Calculated properties

We ran GGA-PBEsol on Ge3Si3C2 (Pmm2, orthorhombic) (biaxial ε∥ = +3.6%, (001) plane) and found that its density of states within about 0.4 eV of the Fermi energy is 0.123 states/eV per atom and its mean biaxial stress (tension positive) is 5.907 GPa. When Ti4Hf4CN7 (Amm2) (at 20 GPa) is calculated with GGA-PBE, the density of states within about 0.4 eV of the Fermi energy is 0.308 states/eV per atom. We ran r²SCAN on KCo2In9 (P6/mmm, hexagonal) ((10-10)-plane biaxial strain: +3%, cell clamped out of plane) and found that its density of states within about 0.4 eV of the Fermi energy is 0.370 states/eV per atom, its energy relative to the unstrained structure is 15.25 meV/atom and its mean biaxial stress (tension positive) is 3.248 GPa. When C14 Laves phase TiFe2 (P63/mmc, hexagonal) (biaxial ε∥ = -0.8%, (0001) plane) is calculated with r²SCAN (remark: doubtful), the density of states within about 0.4 eV of the Fermi energy is 0.734 states/eV per atom, the spin polarisation of the electronic states near the Fermi level is -10.02 % and the largest atomic spin magnetic moment is 2.027 Bohr magnetons. Measurements on TiFe2 (P63/mmc) find an ordered moment of 1.4 μB (for Fe, the largest, on the 6h site, at 4 K). When Ni3S4 (Fd-3m) is calculated with r²SCAN, the density of states within about 0.4 eV of the Fermi energy is 0.587 states/eV per atom. When Si2CGe (P3m1, trigonal) (pressurized to 8 GPa) is calculated with GGA-PBEsol, the density of states within about 0.4 eV of the Fermi energy is 0.269 states/eV per atom. When NaCl-type GdS ((11-20)-plane biaxial strain: +3%, cell clamped out of plane) is calculated with GGA-PBEsol (remark: doubtful), the density of states within about 0.4 eV of the Fermi energy is 1.045 states/eV per atom. When LaBi2 (Cmce) (on the lattice of YBi2) is calculated with PW91, the density of states within about 0.4 eV of the Fermi energy is 0.439 states/eV per atom. When TiV2NbO8 (Cmmm, orthorhombic) is calculated with r²SCAN, the density of states within about 0.4 eV of the Fermi energy is 0.295 states/eV per atom and the spin polarisation of the electronic states near the Fermi level is 98.97 %. We ran LAK on Ta10Ge3Si3 (Fmm2, orthorhombic) (ε_[001] = +3%, uniaxial) and found that its density of states within about 0.4 eV of the Fermi energy is 0.434 states/eV per atom, its energy relative to the unstrained structure is 13.99 meV/atom and its applied uniaxial stress (σ > 0 for tension) is 8.716 GPa. We ran AM05 on TiPtSe2Te2 (P3m1, trigonal) (remark: doubtful: the average over energy may be far from the value at the Fermi level itself, and can even change the other way) and found that its density of states within about 0.4 eV of the Fermi energy is 0.410 states/eV per atom. When Na9Si4 (Cmcm, orthorhombic) is calculated with r²SCAN, the density of states within about 0.4 eV of the Fermi energy is 0.277 states/eV per atom. When TaNb3O8 (Cmmm, orthorhombic) is calculated with GGA-PBE, the density of states within about 0.4 eV of the Fermi energy is 0.471 states/eV per atom. When Ta4NiAl11 (C222, orthorhombic) is calculated with GGA-PBE, the density of states within about 0.4 eV of the Fermi energy is 0.369 states/eV per atom. We ran rev-vdW-DF2 on PbSi2C2Sn (P3m1, trigonal) (remark: doubtful) and found that its density of states within about 0.4 eV of the Fermi energy is 0.257 states/eV per atom. When Hf3Nb3C2N4 (C2/m, monoclinic) (ordered C2/m structure with 50% unlike-atom pairs) is calculated with optB88-vdW, the density of states within about 0.4 eV of the Fermi energy is 0.356 states/eV per atom. When Ni2GeSi (Cm, monoclinic) is calculated with r²SCAN, the density of states within about 0.4 eV of the Fermi energy is 0.263 states/eV per atom. We ran GGA-PBE on Al4ZrC4 (P-3m1, trigonal) (shear strain of +3% between the [11-20] and [0001] directions) and found that its density of states within about 0.4 eV of the Fermi energy is 0.120 states/eV per atom, its energy relative to the unstrained structure is 3.787 meV/atom and its shear component of the stress tensor is 3.417 GPa. When HfZrMo4N6 (R3, rhombohedral) (biaxial ε∥ = +0.8%, (0001) plane) is calculated with GGA-PBE, the density of states within about 0.4 eV of the Fermi energy is 0.438 states/eV per atom, the energy relative to the unstrained structure is 2.404 meV/atom and the mean biaxial stress (tension positive) is 4.567 GPa. When CrFePtAu (Pmm2, orthorhombic) is calculated with LDA, the density of states within about 0.4 eV of the Fermi energy is 0.907 states/eV per atom and the largest atomic spin magnetic moment is 2.700 Bohr magnetons. When Sr3ZnFe2O6 (P4/mmm) is calculated with r²SCAN+rVV10, the density of states within about 0.4 eV of the Fermi energy is 0.161 states/eV per atom, the spin polarisation of the electronic states near the Fermi level is -46.93 % and the largest atomic spin magnetic moment is 3.240 Bohr magnetons. When Co8Ge5Si3 (R3, rhombohedral) (pressurized to 6 GPa) is calculated with LAK, the density of states within about 0.4 eV of the Fermi energy is 0.391 states/eV per atom. We ran WC on In6GaP5As2 (I4mm, tetragonal) ((001)-plane biaxial strain: +2.4%, cell clamped out of plane) (remark: doubtful: the average over energy may be far from the value at the Fermi level itself, and can even change the other way) and found that its density of states within about 0.4 eV of the Fermi energy is 0.460 states/eV per atom. When Co2SiO4 (Fd-3m) is calculated with GGA-PBE, the density of states within about 0.4 eV of the Fermi energy is 0.577 states/eV per atom, the spin polarisation of the electronic states near the Fermi level is -99.53 % and the largest atomic spin magnetic moment is 2.552 Bohr magnetons. Experiment gives Co2SiO4 (olivine, Pnma) an ordered moment of 3.37 μB (single crystal, for Co, 2.5 K, Co2 site (x,1/4,z), total moment, single-crystal neutron diffraction). When IrNiSi4 (C2/m, monoclinic) is calculated with GGA-PBE, the density of states within about 0.4 eV of the Fermi energy is 0.217 states/eV per atom. We ran PBE+SOC on Pd3As (I-4, tetragonal) (biaxial ε∥ = +2%, (001) plane) and found that its density of states within about 0.4 eV of the Fermi energy is 0.448 states/eV per atom. We ran rVV10 on TaMoS4 (P-3m1, trigonal) (biaxial ε∥ = +1.6%, (10-10) plane) and found that its density of states within about 0.4 eV of the Fermi energy is 0.319 states/eV per atom. When NbSSe (P-6m2, hexagonal) is calculated with GFN1-xTB (tight binding), the density of states within about 0.4 eV of the Fermi energy is 1.033 states/eV per atom. We ran GGA-PBE on Co3NiSi8 (Pm-3m, cubic) and found that its density of states within about 0.4 eV of the Fermi energy is 0.283 states/eV per atom. When Ga3Ni3P4Cl4 (Imm2) (on the lattice of Fe3Ni3P4Cl4) is calculated with GGA-PBE (remark: doubtful), the density of states within about 0.4 eV of the Fermi energy is 0.285 states/eV per atom. When Ti2WAl9 (P4/mmm, tetragonal) (uniaxial ε_[001] = -2.4%, ε⊥ = 0) is calculated with GGA-PBEsol, the density of states within about 0.4 eV of the Fermi energy is 0.594 states/eV per atom. When Pt5S7Se3 (P3m1, trigonal) (ordered P3m1 structure with 30% unlike-atom pairs) is calculated with LDA, the density of states within about 0.4 eV of the Fermi energy is 0.185 states/eV per atom.